rev-vdW-DF2 run on InScCaMg (#216) finished: volume = 25.4 Å³/atom
GGA-PBEsol run on Y4Te3SeF4 (Cm) (remark: doubtful) finished: static dielectric constant = 22.6
optB88-vdW run on AlTi5 (#65) finished: density of states within about 0.2 eV of the Fermi level = 1.307 states/eV per atom
GGA-PBEsol run on CrCe3N (#221), on the lattice of Ce3AlN finished: lowest optical phonon at the zone centre (negative if imaginary) = 57.69 cm⁻¹
r²SCAN run on CdZn2MgS2Se2 (#6) finished: density = 4.353 g/cm³, mean distance to the nearest neighbour = 2.415 Å, lattice constant a = 7.031 Å, lattice constant b = 4.027 Å, lattice constant c = 7.031 Å, β of the conventional cell = 110.2 °
rev-vdW-DF2 run on Sr3CdS4 (Pm-3m) finished: shear modulus (Hill average) = 32.68 GPa, Young's modulus (Hill average) = 81.51 GPa, elastic constant C11 = 120.2 GPa, elastic constant C12 = 20.42 GPa, elastic constant C44 = 24.47 GPa, Poisson's ratio (Hill average) = 0.247
LDA run on Co2ZrCa (#123), on the lattice of CaZrIr2 (remark: doubtful) finished: mean Fermi velocity = 2.322 10⁵ m/s
GGA-PBEsol run on CsLiZnSe2 (I-4m2), on the lattice of CsLiZnS2 (remark: without LO-TO splitting) finished: highest zone-center phonon frequency = 411 cm-1
vdW-DF-cx run on Pt8Mn (#139), +6.75% shear strain between [100] and [001] finished: density of states within about 0.2 eV of the Fermi level = 1.205 states/eV per atom, spin polarisation near the Fermi level = 24.22 %, largest spin moment on one atom = 3.715 μB
PET-OMAD-S (machine-learned potential) run on In6N3PAs2 (P31m) (remark: without LO-TO splitting) finished: highest zone-center phonon frequency = 481 cm-1
r²SCAN run on Pb7CdTe8 (Pmmm) finished: formation energy = -0.49 eV/atom
GGA-PBEsol run on ScCa2O3 (#71) (remark: without LO-TO splitting) finished: highest zone-center phonon frequency = 432 cm-1
LDA run on CaSO4 (#141) finished: formation energy = -2.57 eV/atom; vs measured: CaSO4 (orthorhombic, Cmcm): formation enthalpy -1434.1 kJ/mol, or -2.4772 eV/atom (298 K)
LDA run on CdZn5O6 (P31m) (remark: doubtful: it includes the strain energy of another functional's geometry) finished: formation energy = -1.64 eV/atom
PET-OMAD-S (machine-learned potential) run on TaYAs (#139), +2.25% biaxial strain in the (001) plane, other dimensions held finished: energy relative to the unstrained cell = 16.52 meV/atom, mean in-plane stress, positive in tension = 5.757 GPa
HSE06 run on LaCuO3 (R-3c), -1.2% uniaxial strain along [11-20] (remark: doubtful: the cells may differ in a second way, such as a distortion that only some of them made, so their differences needn't come from the stated change) finished: calculated smallest direct gap = 0.607 eV, energy relative to the unstrained cell = -34.02 meV/atom, uniaxial stress, positive in tension = -5.622 GPa
SevenNet-0 (machine-learned potential) run on Cu3Rh2Ba (#191) finished: bulk modulus = 97 GPa
r²SCAN run on SnSi3Ge6 (#8), at 4 GPa (remark: without LO-TO splitting) finished: highest zone-center phonon frequency = 423 cm-1
TASK run on In2AgSbS2 (#119) finished: mean electron effective mass = 0.08 m_e
GGA-PBEsol run on Au2RbCs3P2 (#6), -3% biaxial strain in the (001) plane (remark: doubtful) finished: static dielectric constant = 13.6
PET-OMat-S+D3(BJ) (machine-learned potential) run on NaAlSe2 (C2/c), +1.6% biaxial strain in the (001) plane (remark: doubtful: it relaxed to a cell whose proportions differ from the given one's by over 8%) finished: volume = 23.7 Å³/atom
GGA-PBEsol run on stannite-type SnMnCu2S4 finished: density of states within about 0.2 eV of the Fermi level = 0.163 states/eV per atom, spin polarisation near the Fermi level = 26.44 %, largest spin moment on one atom = 3.920 μB; vs measured: ordered moment 4.28 μB (single crystal, for Mn, 2 K, single-crystal neutron diffraction)
HSE06 run on AuK2Br2Cl2 (#65) (remark: doubtful: a missing or small moment may come from starting with too little spin, or none) finished: calculated band gap = 0.00 eV
LDA run on Mn2CoGe (F-43m), +1.5% uniaxial strain along [001] finished: density of states within about 0.2 eV of the Fermi level = 0.836 states/eV per atom, mean Fermi velocity = 1.298 10⁵ m/s, spin polarisation near the Fermi level = 90.16 %, largest spin moment on one atom = 2.400 μB, energy relative to the unstrained cell = 0.663 meV/atom, uniaxial stress, positive in tension = 1.424 GPa